Calculated properties

HfZr3S8 [P-42m] (at 6 GPa) was studied in PBE, where its volume equals 20 Å³/atom.
Y2O3 [P42/mcm] was studied in PBEsol, where its volume equals 16 Å³/atom. Experimentally, Y2O3 (Ia-3) has a volume of 14.87 Å³/atom (diffraction).
K2SnCl6 [P21/c] was studied in PET-OMat-S (machine-learned potential), where its volume equals 31 Å³/atom. Experimentally, K2SnCl6 (P4/mnc) has a volume of 27.61 Å³/atom (diffraction).
HfZrSi2 [P21/m] (+0.5% biaxial strain in the (001) plane) was studied in PBE, where its volume equals 18 Å³/atom.
Within PBEsol, Cd3MgSe4 [Cmmm] is found to have a volume of 22 Å³/atom.
CuPt-ordered GaAlAs2 [R3m] was studied in LDA, where its volume equals 22 Å³/atom.
Cs2BaZrS4 [P-3m1] was studied in PBE, where its volume equals 32 Å³/atom.
Within rev-vdW-DF2, Pb3C2Ge [P63mc] is found to have a volume of 23 Å³/atom.
Within PET-OMAD-S (machine-learned potential), Ga2AlSb3 [P63mc] is found to have a volume of 29 Å³/atom.
Within PET-OMat-S (machine-learned potential), Cd2Zn2TeSe3 [Fmm2] is found to have a volume of 28 Å³/atom.
Within PET-OMat-S (machine-learned potential), cubic Co3O4 (-4.5% biaxial strain in the (001) plane) is found to have a volume of 9 Å³/atom. As measured, unstrained Co3O4 (Fd-3m) has a volume of 9.37 Å³/atom (diffraction).
ZrWAg2S4 [P3m1] (at 0.5 GPa) was studied in vdW-DF, where its volume equals 20 Å³/atom.
CuFeV2O6 [R3] was studied in PBE+U, where its volume equals 10 Å³/atom.
SnGeTe2 [Cm] (-0.5% biaxial strain in the (100) plane) was studied in PET-OMAD-S (machine-learned potential), where its volume equals 28 Å³/atom.
Ge3Si3N8 [P-6] (-1.5% biaxial strain in the (0001) plane) was studied in PET-OMAD-S (machine-learned potential), where its volume equals 11 Å³/atom.
Ca2Cd2AlAs [P-6] (+1% biaxial strain in the (0001) plane) was studied in PET-OMat-S (machine-learned potential), where its volume equals 25 Å³/atom.
GaAl2AsSb2 [P3m1] (-1% biaxial strain in the (11-20) plane) was studied in PBE, where its volume equals 27 Å³/atom.
Within PET-OMAD-S (machine-learned potential), RbSn2PCl6 [P4/mmm] is found to have a volume of 30 Å³/atom.
Ga2PAs [P3m1] was studied in r2SCAN, where its volume equals 21 Å³/atom.
Within PBE+D3(BJ), rock-salt LiCl is found to have a volume of 16 Å³/atom. Experimentally, LiCl (Fm-3m) has a volume of 17.00 Å³/atom (diffraction).
Within PBE+U, Gd3CoAu5 [R-3] is found to have a volume of 22 Å³/atom.
Within PBE+U, Sr2FeOsO6 [I4/mmm] is found to have a volume of 13 Å³/atom.
Ni4SiGe3 [Pmn21] (+1% uniaxial strain along [001]) was studied in LDA, where its volume equals 12 Å³/atom.
Within CHGNet 0.3.0 (machine-learned potential), LuNi2B2C [I4/mmm] is found to have a volume of 10 Å³/atom.
Within MACE-MPA-0+D3(BJ) (machine-learned potential), Cs2PbO3 [Cmcm] is found to have a volume of 23 Å³/atom.
HfSi7C8 [P3m1] was studied in PBEsol, where its volume equals 11 Å³/atom.
Fe5ZnO8 [F-43m] was studied in PET-OMat-S (machine-learned potential), where its volume equals 11 Å³/atom.
body-centered cubic Pt was studied in SevenNet-l3i5 (machine-learned potential), where its volume equals 16 Å³/atom. In the lab, Pt (Fm-3m) shows a volume of 15.09 Å³/atom (diffraction).
Within r2SCAN, Sr3Zr2O7 [I4/mmm] is found to have a volume of 15 Å³/atom.
Within MACE-MPA-0 (machine-learned potential), AgCuAl3 [R3m] is found to have a volume of 16 Å³/atom.
BaCaSb4O12 [P-31m] was studied in PBEsol, where its volume equals 15 Å³/atom.
Within PBEsol, SnGeO2 [R-3m] is found to have a volume of 14 Å³/atom.